First-principles data

rock-salt NaCl [Fm-3m]
functional: DFT (PBE)
volume per atom: 23.0 Å3/atom
measured: volume = 22.19 Å³/atom (diffraction)

TaAs [P-6m2]
functional: r2SCAN meta-GGA
volume per atom: 17.4 Å3/atom

Ag2S [Pn-3m]
functional: WC
volume per atom: 25.1 Å3/atom
measured: Ag2S (P21/c): volume = 17.97 Å³/atom (diffraction)

NiMo [Pm-3m]
functional: r2SCAN meta-GGA
volume per atom: 13.1 Å3/atom

zinc-blende InP [F-43m]
functional: DFT (PBEsol)
volume per atom: 25.4 Å3/atom
measured: volume = 25.41 Å³/atom (diffraction)

NbGa3 [I4/mmm]
functional: r2SCAN meta-GGA
volume per atom: 15.7 Å3/atom
measured: volume = 15.69 Å³/atom (diffraction)

hcp Y [P63/mmc]
functional: DFT-LDA
volume per atom: 29.9 Å3/atom
measured: volume = 33.79 Å³/atom (diffraction)

rock-salt NaI
functional: DFT (PBEsol)
volume per atom: 32.9 Å3/atom
measured: volume = 33.90 Å³/atom (diffraction)

Hf2Pd [I4/mmm], -0.5% (001) biaxial strain
functional: DFT (PBEsol)
volume per atom: 18.8 Å3/atom
measured: unstrained Hf2Pd (I4/mmm): volume = 19.48 Å³/atom (diffraction)

BaCu2Se2 [I4/mmm]
functional: r2SCAN meta-GGA
volume per atom: 21.5 Å3/atom
measured: volume = 21.52 Å³/atom (diffraction)

ZnAl2Se4 [I-4]
functional: DFT (PBEsol)
volume per atom: 23.6 Å3/atom
measured: volume = 23.58 Å³/atom (diffraction)

AlBAs2 [R3m], -2.25% (0001) biaxial strain
functional: DFT (PBEsol)
volume per atom: 17.5 Å3/atom

ZrV2C3 [I4/mmm]
functional: PET-OMat-S (machine-learned potential)
volume per atom: 10.5 Å3/atom

Li3Sb [Fm-3m]
functional: DFT (PBEsol)
volume per atom: 17.1 Å3/atom
measured: volume = 17.64 Å³/atom (diffraction)

CuWMoAl [F-43m]
functional: DFT (PBEsol)
volume per atom: 14.4 Å3/atom

Ag [Fm-3m]
functional: r2SCAN meta-GGA
volume per atom: 17.3 Å3/atom
measured: volume = 17.05 Å³/atom (293 K, diffraction)

ordered Ga0.5Sc0.5N [P3m1]
functional: DFT (PBEsol)
volume per atom: 12.8 Å3/atom

C54 TiSi2 [Fddd], +1% biaxial strain in the (001) plane
functional: MACE-MPA-0 (machine-learned potential)
volume per atom: 14.2 Å3/atom
measured: unstrained TiSi2 (Fddd): volume = 14.14 Å³/atom (diffraction)

B1 BaTe, -1% (110) biaxial strain
functional: PET-OMat-S+D3(BJ) (machine-learned potential)
volume per atom: 42.2 Å3/atom
measured: unstrained BaTe (Fm-3m): volume = 42.62 Å³/atom (diffraction)

gray tin (Sn), -1% (001) biaxial strain
functional: DFT-LDA
volume per atom: 34.0 Å3/atom
measured: unstrained Sn (Fd-3m): volume = 34.19 Å³/atom (diffraction)

LiIrGa2 [Fm-3m], at 9 GPa
functional: PET-OMAD-S (machine-learned potential)
volume per atom: 12.8 Å3/atom
measured: LiIrGa2 (Fm-3m) at ambient pressure: volume = 13.53 Å³/atom (diffraction)

ordered Cd0.5Hg0.5Se0.5Te0.5 [R3m]
functional: Stillinger-Weber (force field)
volume per atom: 30.7 Å3/atom

AuCu3-type YSn3 [Pm-3m]
functional: r2SCAN meta-GGA
volume per atom: 25.9 Å3/atom

NiAs-type SnCu [P63/mmc], at 2 GPa
functional: SevenNet-l3i5 (machine-learned potential)
volume per atom: 18.8 Å3/atom
measured: SnCu (P63/mmc) at ambient pressure: volume = 19.33 Å³/atom (diffraction)